| Compound | Symmetry | System | measured | Theory | Result |
|---|---|---|---|---|---|
| monoclinic cobalt monogermanide | - | - | - | r²SCAN | mean atomic volume 13.0 A^3/atom |
| triclinic Ba7CdAl16O32 | P1, #1 | without spin polarization | - | r2SCAN0 | calculated energy band gap 5.90 eV |
| hexagonal BaZn(BO3)F | P-6, #174 | - | optical gap 5.56 eV (UV cut-off) | HSE06 | calculated energy band gap 5.53 eV |
| Ba2Ag2Sn | C2/c | - | - | r²SCAN | ΔE_ads(H2O) at the r²SCAN level -0.74 eV; ΔE_ads(NH3) at the r²SCAN level -0.63 eV; r²SCAN relative adsorption energy ΔΔE_ads(H2O − NH3) -0.11 eV |
| α-MnMoO4 | C2/m | (110) surface | - | r2SCAN+U+rVV10 | specific surface energy 0.39 J/m2 |
| rhombohedral Al6C3N2 | R-3m, #166 | - | - | HSE06 | enthalpy of formation -0.61 eV per atom |
| CaNi4Sb2 | I4/mcm | (100) surface | - | RPBE | RPBE-calculated hydrogen adsorption energy ΔE_H* -0.30 eV; RPBE-calculated sulfur adsorption energy ΔE_S* -1.31 eV; RPBE adsorption energy of H relative to that of S 1.01 eV |
| monoclinic Cs12Pb11SnBr24Cl12 | C2/m, #12 | - | - | HSEsol | magnetic moment 0.00 μ_B/atom |
| monoclinic Sr5P8 | C2/m, #12 | (010) surface | - | r²SCAN | specific surface energy 0.65 J/m2 |
| triclinic Cu2Mn(AsO4)2 | P-1, #2 | - | - | r2SCAN+U | mean atomic volume 12.1 A^3/atom |
| Cd2InSb5 | C2/m | - | - | r2SCAN+rVV10 | magnetic moment 0.00 μ_B/atom |
| orthorhombic La2WN3 | Immm, #71 | - | - | r²SCAN | mean atomic volume 15.9 A^3/atom |